{"formula": "Mg-Eu-Cu compound Mg2EuCu9", "sg": "P63/mmc, no. 194", "xc": "PBE+U", "net magnetic moment [μB/atom]": 0.0}
{"formula": "Co-Al compound CoAl", "sg": "Pm-3m, no. 221", "case": "with the lattice vectors of IrAl", "xc": "revTPSS", "net magnetic moment [μB/atom]": 0.1}
{"formula": "Fe-Co-Pt-Ni compound Fe4CoPtNi2", "sg": "P4/mmm, no. 123", "xc": "WC", "net magnetic moment [μB/atom]": 1.6}
{"formula": "zirconium chromium boride Zr2CrB2", "sg": "P4/mbm, no. 127", "case": "+3% biaxial strain parallel to (001)", "xc": "DFT-r2SCAN", "remark": "not the ground state", "net magnetic moment [μB/atom]": 0.3}
{"formula": "manganese nickel zinc germanide Mn2Ni4ZnGe", "sg": "C2/m, no. 12", "case": "uniaxially strained by +2.4% along [001]", "xc": "DFT-PBEsol", "net magnetic moment [μB/atom]": 1.0}
{"formula": "Fe-Ni compound FeNi3", "sg": "Pm-3m, no. 221", "case": "with the lattice vectors of FePd3", "xc": "DFT-r2SCAN", "net magnetic moment [μB/atom]": 1.4, "measured": "unstrained FeNi3 (alloy, Fm-3m): saturation moment per atom = 1.226 μB (2 K, SQUID)"}
{"formula": "epsilon-LiV2O5", "xc": "DFT-HSE06", "net magnetic moment [μB/atom]": 0.1}
{"formula": "Na3FeP2O8", "sg": "C2/c", "xc": "DFT-r2SCAN", "net magnetic moment [μB/atom]": 0.4, "measured": "saturation moment per atom = 0.375 μB (powder, in a saturating field, 1.4 K, pulsed-field magnetisation to 50 T)"}
{"formula": "iron lead tantalum oxide FePb2TaO6", "sg": "Fm-3m, no. 225", "case": "-3% strain along the [001] axis, no transverse cell relaxation", "xc": "DFT-PBE", "remark": "not the ground state", "net magnetic moment [μB/atom]": 0.5}
{"formula": "Co-Au-Sn compound Co3Au3Sn2", "sg": "R3m, no. 160", "case": "pressure: 6 GPa", "xc": "optB88-vdW", "net magnetic moment [μB/atom]": 0.4}
{"formula": "CrNiSe2", "sg": "P-3m1", "case": "at 2.5 GPa", "xc": "DFT-PBEsol", "net magnetic moment [μB/atom]": 0.6}
{"formula": "ReMoS3Se", "sg": "P3m1, no. 156", "xc": "DFT (LDA)", "net magnetic moment [μB/atom]": 0.0}
{"formula": "C14 ScFe2", "sg": "P63/mmc", "xc": "DFT-PBE", "net magnetic moment [μB/atom]": 0.8, "measured": "net moment = 0.967 μB/atom (at 4.2 K, by magnetometry)"}
{"formula": "tantalum tungsten rhenium selenide TaW2ReSe8", "sg": "P-6m2, no. 187", "xc": "DFT (LDA)", "net magnetic moment [μB/atom]": 0.0}
{"formula": "strontium titanium hafnium oxide SrTi2HfO6", "sg": "R32, no. 155", "xc": "DFT-PBE", "net magnetic moment [μB/atom]": 0.2}
{"formula": "Sr2CdMoS6", "sg": "I4/m", "xc": "DFT-PBEsol", "net magnetic moment [μB/atom]": 0.1}
{"formula": "NiBrI", "sg": "R3m, no. 160", "case": "+1% biaxial strain parallel to (0001)", "xc": "DFT (LDA)", "net magnetic moment [μB/atom]": 0.0}
{"formula": "manganese sulfide MnS", "sg": "I-4m2, no. 119", "case": "ε_biax = +2% in the (001) plane, all other strains zero", "xc": "r2SCAN+rVV10", "net magnetic moment [μB/atom]": 0.0}
{"formula": "ZrTiCl6", "sg": "P-31m", "xc": "DFT (LDA)", "net magnetic moment [μB/atom]": 0.1}
{"formula": "Mn3Co3Pt2", "sg": "P4mm", "case": "-2.4% uniaxial strain along [110]", "xc": "DFT (LDA)", "remark": "not the ground state", "net magnetic moment [μB/atom]": 1.9}
{"formula": "vanadium tin selenide VSnSe4", "case": "2D form", "xc": "DFT-r2SCAN", "remark": "doubtful", "net magnetic moment [μB/atom]": 0.2}
{"formula": "manganese nickel vanadium oxide MnNiV2O7", "sg": "C2, no. 5", "xc": "DFT-HSE06", "remark": "not the ground state", "net magnetic moment [μB/atom]": 0.6}
{"formula": "MnGa2SiO6", "sg": "P-6m2, no. 187", "case": "pressure: 9 GPa", "xc": "DFT (LDA)", "net magnetic moment [μB/atom]": 0.4}
{"formula": "lutetium manganese sulfide Lu2MnS4", "sg": "Fd-3m, no. 227", "case": "+1.5% strain along the [110] axis, no transverse cell relaxation", "xc": "DFT-PBEsol", "net magnetic moment [μB/atom]": 0.7}
{"formula": "vanadium chromium chloride VCrCl6", "case": "2D form, uniaxial ΔL/L_0 = +0.5% along the in-plane direction orthogonal to a shortest lattice vector", "xc": "DFT-PBEsol", "net magnetic moment [μB/atom]": 0.6}
{"formula": "yttrium vanadium oxide YVO3", "sg": "P63/mmc, no. 194", "xc": "DFT-r2SCAN", "net magnetic moment [μB/atom]": 0.4}
{"formula": "Na3LiFe4O8", "sg": "C2/m", "xc": "DFT-r2SCAN", "net magnetic moment [μB/atom]": 0.0}
{"formula": "Mn-Fe-Ni compound MnFe2Ni9", "sg": "P4/mmm, no. 123", "case": "ε_biax = +1% in the (001) plane, all other strains zero", "xc": "DFT-PBEsol", "net magnetic moment [μB/atom]": 1.2}
{"formula": "sodium vanadium sulfide NaVS2", "sg": "C2/m, no. 12", "case": "ε_biax = +4.5% in the (001) plane, all other strains zero", "xc": "DFT-PBEsol", "net magnetic moment [μB/atom]": 0.0}
{"formula": "manganese iron titanium oxide Mn3Fe2TiO8", "sg": "C2/m, no. 12", "xc": "DFT-r2SCAN", "net magnetic moment [μB/atom]": 0.2, "measured": "Mn1.5FeTi0.5O4 (alloy, Fd-3m): saturation moment per atom = 0.243 μB"}
{"formula": "Rh-Co-Au compound RhCoAu2", "sg": "C2/m, no. 12", "case": "with the lattice vectors of RhCoPt2", "xc": "DFT-PBEsol", "net magnetic moment [μB/atom]": 0.6}
{"formula": "chromium vanadium oxide CrV3O6", "sg": "R3, no. 146", "xc": "BLYP", "net magnetic moment [μB/atom]": 0.1}